DFT results

ordered Cd0.4Zn0.6Se0.2Te0.8 (R3m, No. 160) / r²SCAN / minimum optical phonon frequency ω_min at the Γ point (imaginary modes negative) 25.61 cm^-1 / mean κ_lat (T = 300 K) 5.572 W/m·K / κ_lat ⊥ c at 300 K 6.231 W/m·K / mean phonon thermal conductivity κ_ph at 300 K, excluding phonon-isotope scattering 5.702 W/m·K
Zn4SeTe3 (R-3m) / r²SCAN / minimum optical phonon frequency ω_min at the Γ point (imaginary modes negative) -56.91 cm^-1
La3FeSb (P4mm, No. 99) / r²SCAN / minimum optical phonon frequency ω_min at the Γ point (imaginary modes negative) 51.79 cm^-1
MgAs2O6 (P-31m, No. 162) / rev-vdW-DF2 / minimum optical phonon frequency ω_min at the Γ point (imaginary modes negative) 183.4 cm^-1
LaAg2GeSi (I4mm, No. 107), (001)-plane biaxial strain: +1.2% / GGA-PBEsol / minimum optical phonon frequency ω_min at the Γ point (imaginary modes negative) 73.46 cm^-1
TiSiC2 (P-4m2, No. 115) / DFT-LDA / minimum optical phonon frequency ω_min at the Γ point (imaginary modes negative) 259.3 cm^-1
scheelite-type BaWO4 (I41/a) / GGA-PBEsol / minimum optical phonon frequency ω_min at the Γ point (imaginary modes negative) 58.69 cm^-1 / ε_∞ (isotropic average) 3.548 / static refractive index n(0) averaged over directions 1.883 / extraordinary minus ordinary refractive index 0.003; vs lab value: refractive index = 1.84
Sr6HfO8 (Fm-3m, No. 225) / r²SCAN / minimum optical phonon frequency ω_min at the Γ point (imaginary modes negative) 70.37 cm^-1
ordered In0.5Ga0.5As0.25P0.5Sb0.25 (P2, No. 3), under biaxial strain of +2% in the (100) plane, other dimensions fixed / r²SCAN / minimum optical phonon frequency ω_min at the Γ point (imaginary modes negative) 60.67 cm^-1
YPdP (P6_3/mmc, No. 194) / r²SCAN / minimum optical phonon frequency ω_min at the Γ point (imaginary modes negative) 67.05 cm^-1
NiSe2 (P-3m1) / DFT-LDA / minimum optical phonon frequency ω_min at the Γ point (imaginary modes negative) 120.6 cm^-1
ordered Ga0.75Al0.25As0.5Sb0.5 (Pmm2, No. 25) / MACE-MPA-0 (machine-learned potential) / minimum optical phonon frequency ω_min at the Γ point (imaginary modes negative) 53.27 cm^-1
ZrS2 (Fd-3m) / GGA-PBEsol / minimum optical phonon frequency ω_min at the Γ point (imaginary modes negative) 59.14 cm^-1 / mean κ_lat (T = 300 K) 4.894 W/m·K / mean phonon thermal conductivity κ_ph at 300 K, excluding phonon-isotope scattering 4.947 W/m·K; vs lab value: ZrS2 (P-3m1): thermal conductivity = 2.22 W/(m K)
SnSi5 (P3m1, No. 156) / GFN1-xTB (tight binding) / minimum optical phonon frequency ω_min at the Γ point (imaginary modes negative) 51.01 cm^-1
KMgRhCl6 (P312, No. 149) / r²SCAN / minimum optical phonon frequency ω_min at the Γ point (imaginary modes negative) 75.09 cm^-1 / ε_∞ (isotropic average) 3.011 / static refractive index n(0) averaged over directions 1.735 / extraordinary minus ordinary refractive index -0.178
Au5Cu (P4/mmm, No. 123) / r²SCAN / minimum optical phonon frequency ω_min at the Γ point (imaginary modes negative) 34.21 cm^-1